Simulation summary

1. Au (Im-3m): PBEsol volume 17.3 A^3/atom; vs measured: Au (Fm-3m): volume = 16.88 Å³/atom (293 K, diffraction)
2. ZrMoN2 (P-6m2), +2% biaxial strain in the (10-10) plane, other dimensions held: PBE density of states within about 0.2 eV of the Fermi energy 0.367 states/eV per atom
3. SnP2S6, nanosheet: PBE electron affinity 4.98 eV
4. Bi3SbTe6 (R3m), -2% biaxial strain in the (0001) plane: LDA strain energy Es 5.991 meV atom⁻¹, direction-averaged in-plane stress σip (positive for tension) -1.507 GPa
5. BaSrZr2O6 (P4/mmm): LAK electron band mass 0.54 m0
6. SnGeSi6 (P-42m), at 2 GPa: SevenNet-0 (machine-learned potential) volume 21.6 A^3/atom
7. BaHfNi4Al6 (P6/mmm), -1.2% biaxial strain in the (0001) plane: LDA density of states within about 0.4 eV of the Fermi energy 0.563 states/eV per atom
8. gallium(II) telluride (GaTe), nanosheet: HSE03 calculated smallest direct gap 2.154 eV
9. Cs2V2O5F2 (C2/c): PBE+U volume 22.8 A^3/atom
10. LiNbO2 (P63/mmc): optB88-vdW hole conductivity effective mass (directional harmonic mean) 0.659 m0
11. InGa6Sb7 (Imm2), +1.5% uniaxial strain along [010]: PBEsol strain energy Es 1.501 meV atom⁻¹, uniaxial normal stress (compression negative) 1.129 GPa
12. CuFeF4 (Cmmm): PBE volume 12.5 A^3/atom
13. GeSiO4 (P2), -0.5% uniaxial strain along [001]: PBEsol static relative permittivity 5.6
14. La2ScTa (Pmm2): LDA density of states within about 0.2 eV of the Fermi energy 1.251 states/eV per atom, average Fermi velocity 2.563 10⁵ m/s
15. ScYN2 (P4/mmm): LAK calculated smallest direct gap 0.671 eV
16. CrGe2S3 (Immm): LDA density of states within about 0.2 eV of the Fermi energy 0.259 states/eV per atom, spin polarisation of the electronic states near the Fermi level 99.82 %, largest atomic spin magnetic moment 3.927 μ_B
17. TaTiW2 (F-43m): SevenNet-0 (machine-learned potential) (remark: without LO-TO splitting) highest-frequency Γ mode without LO–TO splitting 186 cm-1
18. AgGaO2 (R-3m), on the lattice of AgInO2: LAK calculated VBM–CBM gap 0.50 eV; vs measured: unstrained AgGaO2 (Pna21): band gap = 2.19 eV (powder)
19. CuMgS2 (C2/m): WC (remark: without LO-TO splitting) highest-frequency Γ mode without LO–TO splitting 323 cm-1
20. ScNbN2O (Cmmm), +1% uniaxial strain along [010]: PBE (remark: without LO-TO splitting) highest-frequency Γ mode without LO–TO splitting 823 cm-1
21. CoFe (Amm2), -1.5% uniaxial strain along [001]: PBE density of states within about 0.2 eV of the Fermi energy 0.895 states/eV per atom, spin polarisation of the electronic states near the Fermi level -63.97 %, largest atomic spin magnetic moment 2.677 μ_B, strain energy Es 2.169 meV atom⁻¹, uniaxial normal stress (compression negative) -3.669 GPa; vs measured: unstrained CoFe (Pm-3m): ordered moment = 2.9 μB (for Fe, ordered alloy, neutron diffraction and magnetometer)
22. Ca2Ag3VO6 (Fddd): PBE+U volume 13.2 A^3/atom
23. In2BAlN4 (I-4): PBEsol volume 11.1 A^3/atom
24. GeSiC2 (Pmm2): rev-vdW-DF2 energy per atom referenced to the P-6m2-ordered phase with 0% unlike pairs -27.27 meV atom⁻¹